| Formula | Space group | Case | Theory | Result | experimental value |
|---|---|---|---|---|---|
| MgIn2SiP4 | Pmn2_1 | - | r2SCAN | volume per atom 23 Å^3/atom | - |
| GeSi3O8 | P-4 | - | PBE | volume per atom 16 Å^3/atom | - |
| RbHg3 | P6_3/mmc | - | r2SCAN | net spin moment 0.0 μ_B/atom | - |
| Cs6K6As2Te3 | R-3m | - | PBE | net spin moment 0.0 μ_B/atom | - |
| TlMnSe2 | P63/mmc | double counting: fixed, kelvin: 600 | PBEsol+DMFT at 600 K with a fixed double counting | magnetic-ion character at the poorer band edge in DMFT, set to 0 if gapless or if a wide band determines the gap 0.0 % | - |
| ZrMn2FePt4 | I4/mmm | - | r2SCAN | volumetric mass density 14.06 g/cm^3; energy relative to competing phases 49 meV atom⁻¹; cohesive energy 5.71 eV atom⁻¹; D(E_F) 0.36 per eV per atom | - |
| NbOCl3 | P-42_1m | - | HSE06 | calculated electronic band gap 4.1 eV | - |
| Cs2KP | Pmmn | - | r2SCAN | r2SCAN-calculated ε_inf 6.82 | - |
| TiTaO4 | Cmmm | - | PBE | formation energy from the elements -2.8 eV atom⁻¹ | - |
| WBr2Cl4 | C2/m | - | HSEsol | formation energy from the elements -0.8 eV atom⁻¹ | - |
| Sc2IrCu | Fm-3m | - | PBE | net spin moment 0.0 μ_B/atom | - |
| Lu2Cr3O12 | R32 | - | r2SCAN+U | net spin moment 0.0 μ_B/atom | - |
| NaHPO3F | Cc | - | r2SCAN+rVV10 | volumetric mass density 2.30 g/cm^3; energy relative to competing phases 27 meV atom⁻¹; cohesive energy 4.59 eV atom⁻¹ | - |
| CsTlY2Te4 | P6_3/mmc | - | HSE06 | calculated electronic band gap 1.5 eV | - |
| RbFeSe2 | C2/c | - | r2SCAN+rVV10 | maximum atomic magnetic moment μ_max 3.33 Bohr magnetons; magnetisation μ_0M 0.00 T; lowest energy among non-FM spin configurations, referenced to FM -524 meV per magnetic atom | ordered moment 2.66 μB (powder, for Fe, neutron diffraction) |
| inverse Heusler Fe2CoSi | F-43m | - | PBE | maximum atomic magnetic moment μ_max 2.64 Bohr magnetons; magnetisation μ_0M 1.31 T; magnitude of the spin polarisation P at the Fermi energy 70 %; lowest energy among non-FM spin configurations, referenced to FM 121 meV per magnetic atom | saturation moment per atom 1.248 μB (inverse Heusler Xa (Hg2CuTi type)) |